First-principles data

Q: What does DFT (r2SCAN) give for MgZn2In2Se6 (space group P1) (-2% biaxial strain in the (100) plane) (remark: without LO-TO splitting)?
A: The ω_max(Γ) is 319 cm^-1.

Task: estimate the DFT-PBEsol result for Sr₂AuSb (space group Fm3̄m) (remark: without LO-TO splitting).
Answer: ω_max(Γ) 121 cm^-1

Task: estimate the DFT-PBEsol result for Ta₂ZrN₃ (space group P6₃/mmc) (remark: without LO-TO splitting).
Answer: ω_max(Γ) 565 cm^-1

Task: estimate the DFT (LDA) result for tantalum disulfide (space group R3̄m) (remark: without LO-TO splitting).
Answer: ω_max(Γ) 384 cm^-1
In experiments on TaS2 (2H, P63/mmc), the highest zone-centre phonon is 400 cm⁻¹ (Raman spectroscopy).

Q: What does DFT-PBEsol give for LuZnPO (space group R3̄m) (uniaxial ε_[11̄00] = -2.4%, ε⊥ = 0) (remark: without LO-TO splitting)?
A: The ω_max(Γ) is 483 cm^-1.

Q: What does DFT-PBEsol give for ZnIn₃AsTe₄ (space group P1) (lattice fixed to that of ZnIn₃AsSe₄) (remark: without LO-TO splitting)?
A: The ω_max(Γ) is 266 cm^-1.

Q: What does MACE-MPA-0+D3(BJ) (machine-learned potential) give for Ge3Ga3Sb3SeS2 (space group P31m) (-1% uniaxial strain along [11-20]) (remark: without LO-TO splitting)?
A: The ω_max(Γ) is 245 cm^-1.

Task: estimate the SevenNet-0 (machine-learned potential) result for Li3PO4 (space group I-42m) (remark: without LO-TO splitting).
Answer: ω_max(Γ) 954 cm^-1
Measurements on Li3PO4 (Pnma) find a highest zone-centre phonon of 1153 cm⁻¹ (powder, infrared absorption).

Task: estimate the DFT-PBEsol result for SrIr₂B₂N (space group I4/mmm) (under 5 GPa) (remark: without LO-TO splitting).
Answer: ω_max(Γ) 1218 cm^-1

Q: What does DFT-PBEsol give for KPt₂As₂ (space group I4/mmm) (remark: without LO-TO splitting)?
A: The ω_max(Γ) is 194 cm^-1.

Task: estimate the DFT (r2SCAN) result for K2Li2SeTe (space group P4mm) (+2.4% uniaxial strain along [110], other dimensions held) (remark: without LO-TO splitting).
Answer: ω_max(Γ) 342 cm^-1

Q: What does DFT-PBEsol give for Zn₆TiO₈ (space group Fm3̄m) (-0.75% [111] uniaxial strain) (remark: without LO-TO splitting)?
A: The ω_max(Γ) is 611 cm^-1.

Q: What does DFT (r2SCAN) give for Li₂CaCl₂Br₂ (space group Cmmm) (remark: without LO-TO splitting)?
A: The ω_max(Γ) is 315 cm^-1.

Task: estimate the DFT (r2SCAN) result for Ca₄NPTe (space group Cmcm) (lattice fixed to that of Ca₄NAsTe) (remark: without LO-TO splitting).
Answer: ω_max(Γ) 492 cm^-1

Q: What does rVV10 give for W₂OF₈ (space group C2/m) (+3.6% biaxial strain parallel to (001), zero out-of-plane strain) (remark: without LO-TO splitting)?
A: The ω_max(Γ) is 796 cm^-1.

Q: What does PBE0 give for Mg₆SeTe₅ (space group R3) (remark: without LO-TO splitting)?
A: The ω_max(Γ) is 279 cm^-1.

Q: What does hybrid DFT (HSE06) give for Si₂Ge₃C (space group Imm2) (under 10 GPa) (remark: without LO-TO splitting)?
A: The ω_max(Γ) is 728 cm^-1.

Q: What does DFT (r2SCAN) give for MgIn₂SnO₆ (space group R3) (uniaxial ε_[11̄00] = +1%, ε⊥ = 0) (remark: without LO-TO splitting)?
A: The ω_max(Γ) is 626 cm^-1.

Task: estimate the DFT (r2SCAN) result for MgLu2GeO6 (space group R3) (+2.4% biaxial strain in the (0001) plane, other dimensions held) (remark: without LO-TO splitting).
Answer: ω_max(Γ) 639 cm^-1

Task: estimate the PET-OMAD-S (machine-learned potential) result for TaW₂Ga (space group P4/mmm) (remark: without LO-TO splitting).
Answer: ω_max(Γ) 223 cm^-1

Task: estimate the DFT (r2SCAN) result for K₂MnCl₅Br (space group I4mm) (remark: without LO-TO splitting).
Answer: ω_max(Γ) 349 cm^-1

Q: What does PET-MAD-S 1.6 (machine-learned potential) give for La₆As₂SbBi₃ (space group C2/m) (under 3 GPa) (remark: without LO-TO splitting)?
A: The ω_max(Γ) is 151 cm^-1.

Q: What does DFT-PBEsol give for A15 V3Ir (space group Pm-3n) (+3% uniaxial strain along [001]) (remark: without LO-TO splitting)?
A: The ω_max(Γ) is 335 cm^-1.

Task: estimate the MACE-MPA-0 (machine-learned potential) result for Pb₃PtS₇Te (space group R3m) (lattice fixed to that of Sn₃PtS₇Te) (remark: without LO-TO splitting).
Answer: ω_max(Γ) 306 cm^-1

Q: What does DFT (r2SCAN) give for LiIrSe₂ (space group P3̄m1) (remark: without LO-TO splitting)?
A: The ω_max(Γ) is 284 cm^-1.

Task: estimate the N12 result for ZnIr2Ga (space group Fm-3m) (remark: without LO-TO splitting).
Answer: ω_max(Γ) 228 cm^-1

Task: estimate the DFT (r2SCAN) result for RbTaSe₂ (space group P6̄m2) (remark: without LO-TO splitting).
Answer: ω_max(Γ) 258 cm^-1

Task: estimate the DFT (r2SCAN) result for MgCu₂SiS₄ (space group I4̄2m) (remark: without LO-TO splitting).
Answer: ω_max(Γ) 503 cm^-1

Task: estimate the PET-MAD-S 1.6+D3(BJ) (machine-learned potential) result for IF3 (space group Cmc21) (at 4 GPa) (remark: doubtful: this method may have relaxed the cell to another structure than the given one; without LO-TO splitting).
Answer: ω_max(Γ) 587 cm^-1

Task: estimate the BEEF-vdW result for Zr₂MoAu (space group Fm3̄m) (remark: without LO-TO splitting).
Answer: ω_max(Γ) 183 cm^-1

Task: estimate the DFT-PBEsol result for Ba₂SrCu₃O₆ (space group C2/m) (+1.6% (100) biaxial strain) (remark: without LO-TO splitting).
Answer: ω_max(Γ) 430 cm^-1

Task: estimate the SOGGA result for ordered In₀.₂₅Al₀.₇₅P₀.₇₅Sb₀.₂₅ (space group Amm2) (lattice fixed to that of GaAl₃P₃Sb) (remark: without LO-TO splitting).
Answer: ω_max(Γ) 431 cm^-1